DFT results

Experiment gives C8H6O4S2W (P-1) at ambient pressure a volume of 13.60 Å³/atom (100 K, diffraction). r2SCAN+D3(BJ) gives C8H6O4S2W in P-1 (pressure: 1 GPa) (remark: doubtful: the cell isn't fully relaxed) a volume of 12.1 A^3/atom.

rVV10 gives C18H14O2Se2 in P-1 a wavenumber of the lowest-lying optical phonon at the Brillouin zone centre (negative if imaginary) of 43.37 cm-1.

PBEsol gives MoCo in Pnma a density of states N(E) averaged over approximately EF ± 0.2 eV of 1.142 states/eV per atom, a Hill shear modulus of 109.7 GPa, a Hill Young's modulus EH of 291.1 GPa, a ν (Hill average) of 0.326, a polycrystalline longitudinal sound velocity of 6.447 km/s and a transverse sound velocity vt of the polycrystalline aggregate of 3.274 km/s.

r²SCAN predicts that delafossite LuAgO2 has a computed band gap of 2.49 eV.

In experiments on unstrained BeS (cubic, F-43m), the density is 2.36 g/cm³ (298 K). In experiments on unstrained BeS (sphalerite, F-43m), a = 4.86 Å (powder). HSE06 predicts that zinc-blende BeS in F-43m (-0.75% biaxial strain in the (111) plane) has a unit-cell parameter a of 4.831 angstrom, a theoretical density of 2.419 g cm⁻³, a mean NN distance of 2.089 angstrom, a smallest first-neighbour distance of sulfur of 2.089 angstrom, a distance from S to its farthest first-shell neighbor of 2.100 angstrom and a strain perpendicular to the (111) plane of 0.282 %.

PBEsol gives Zr2N2O in C2/m (+1% biaxial strain in the (100) plane) a computed direct band gap of 1.936 eV.

LDA predicts that Sn2H2Cl4 in P21/c (pressure: 1.5 GPa) (remark: doubtful) has a me* of 1.25 mₑ.

rVV10 predicts that Sn2PbS3 in I4/mmm (on the lattice of Sn2HgS3) has a mean NN distance of 2.871 angstrom and a Pb-site bond length averaged over the 6 nearest neighbours of 2.916 angstrom.

PET-MAD-S 1.6 (machine-learned potential) predicts that Pd4Ag2Au3 in Immm has a wavenumber of the lowest-lying optical phonon at the Brillouin zone centre (negative if imaginary) of 84.06 cm-1.

r²SCAN predicts that TiVRh in P2/c has a unit-cell parameter a of 6.054 angstrom, a lattice parameter b of 6.194 angstrom, a c lattice constant of 9.681 angstrom, a theoretical density of 7.775 g cm⁻³, a mean NN distance of 2.540 angstrom and a β (conventional cell) of 108.3 °.

r²SCAN predicts that Li2CdSiS2Te2 in C2 has a wavenumber of the lowest-lying optical phonon at the Brillouin zone centre (negative if imaginary) of 57.64 cm-1.

r²SCAN predicts that Sc9Al3N2 in P-3m1 (under biaxial strain of +1.5% in the (0001) plane) has a volume of 19.1 A^3/atom.

PBEsol predicts that CaCoPtSi2 in I-4m2 has a B0 of 120 GPa.

M06-SX predicts that Mg3Cd2HgTe6 in Cm has a computed direct band gap of 1.957 eV.

Hartree-Fock gives BaPbAl4S8 in P422 (under biaxial strain of +3% in the (100) plane) a computed band gap of 9.83 eV.

OFR2 gives ZrTa2Fe3 in P4/mmm a computed band gap of 0.00 eV.

PBEsol gives CaBiSe2Br in C2/m (under biaxial strain of +1.5% in the (001) plane) a strain energy per atom of 2.451 meV/atom and a mean in-plane stress (negative in compression) of 0.911 GPa.

r²SCAN gives HfTiLiCuSn4 in Pmm2 a 589 nm reflectivity of 54.29 %, an index of refraction at 589 nm of 3.489, an extinction coefficient k at 589 nm of 3.222, an index of refraction at 193 nm of 1.035 and an extinction coefficient k at 193 nm of 2.570.

PBEsol gives Ba2LaTaO6 in R-3 (under biaxial strain of -1% in the (11-20) plane) (remark: doubtful: the cells may differ in a second way, such as a distortion that only some of them made, so their differences needn't come from the stated change) a me* of 0.74 mₑ.

PBEsol predicts that In5GaAs4Sb2 in P3m1 has a Hill shear modulus of 25.07 GPa, a Hill Young's modulus EH of 64.65 GPa, an elastic stiffness constant C11 of 88.36 GPa, an elastic stiffness constant C12 of 33.19 GPa, an elastic stiffness constant C13 of 29.60 GPa and an elastic stiffness constant C33 of 99.46 GPa.

r2SCAN+rVV10 gives MnRh5Cu2 in I4/mmm (under biaxial strain of +1.6% in the (100) plane) a density of states N(E) averaged over approximately EF ± 0.2 eV of 1.111 states/eV per atom, a degree of spin polarisation around EF of 38.79 % and a max. atomic spin moment ms of 3.745 Bohr magnetons.

r²SCAN predicts that CoIn3 in P42/mnm (+1.5% uniaxial deformation along [110]) (remark: doubtful: the average over energy may be far from the value at the Fermi level itself, and can even change the other way) has a density of states N(E) averaged over approximately EF ± 0.4 eV of 0.418 states/eV per atom.

HSEsol gives Ba2PtNiSb2 in P-6m2 a volume of 28.1 A^3/atom.

r²SCAN gives Cu6AuSn in P-6m2 a density of states N(E) averaged over approximately EF ± 0.2 eV of 0.316 states/eV per atom.